* orthorhombic Ni2Cu3Al6 (space group Immm, No. 71): r²SCAN volume 13 Å³/atom
* tetragonal H2SiO (space group I-4, No. 82): r2SCAN+D4 volume 12 Å³/atom
* monoclinic Ba3CoO4 (space group C2/c, No. 15): r2SCAN+U volume 19 Å³/atom
* tetragonal rubidium uranate (space group I4/mmm, No. 139): GGA-PBE volume 20 Å³/atom
* tetragonal Mn2TlPb2As2 (space group I4mm, No. 107): r²SCAN volume 24 Å³/atom
* trigonal Be2BO2N (space group P3m1, No. 156): GGA-PBE volume 7 Å³/atom
* orthorhombic lead fluorobromide (space group Pnma, No. 62): HSEsol volume 23 Å³/atom; vs expt.: PbBrF (P4/nmm): volume 22.10 Å³/atom (diffraction)
* BaZn (space group Cmcm): r²SCAN volume 35 Å³/atom
* CaSi2O2(OH)6 (space group P1): r2SCAN+rVV10 volume 9 Å³/atom
* monoclinic La2MnTiO6 (space group P21/c, No. 14): GGA-PBE volume 13 Å³/atom
* tetragonal SCBO (space group I-42m, No. 121): r²SCAN volume 12 Å³/atom; vs expt.: volume 12.21 Å³/atom (100 K, diffraction)
* triclinic PtPo2I6 (space group P-1, No. 2): r2SCAN+rVV10 volume 40 Å³/atom
* dolomite-type SrSn(BO3)2: r²SCAN volume 12 Å³/atom; vs expt.: volume 11.82 Å³/atom (diffraction)
* orthorhombic Cu2AlBS4 (space group Pmn21, No. 31): r2SCAN+rVV10 volume 16 Å³/atom
* Hf6OsGa2 (space group P-62m): r²SCAN volume 20 Å³/atom
* tetragonal Rb3BiF6 (space group I4/m, No. 87): r²SCAN volume 22 Å³/atom
* hexagonal Hf2NbB4N (space group P63/mmc, No. 194): r²SCAN volume 10 Å³/atom
* half-Heusler TiPdSn: GGA-PBE volume 20 Å³/atom
* monoclinic Ca2BC2N2(CN) (space group Cm, No. 8): r2SCAN+rVV10 volume 15 Å³/atom
* orthorhombic Mn2FeAsO8 (space group Cmmm, No. 65): r2SCAN+U volume 10 Å³/atom
* monoclinic Ca2ScSbO6 (space group P21/c, No. 14): r²SCAN volume 12 Å³/atom
* trigonal CaY2H4 (space group P-3m1, No. 164): r²SCAN volume 16 Å³/atom
* orthorhombic tin(II) chloride fluoride (space group Pnma, No. 62): r2SCAN+rVV10 volume 23 Å³/atom; vs expt.: volume 22.59 Å³/atom (diffraction)
* monoclinic S2O3Cl3 (space group C2, No. 5): r2SCAN+D4 volume 22 Å³/atom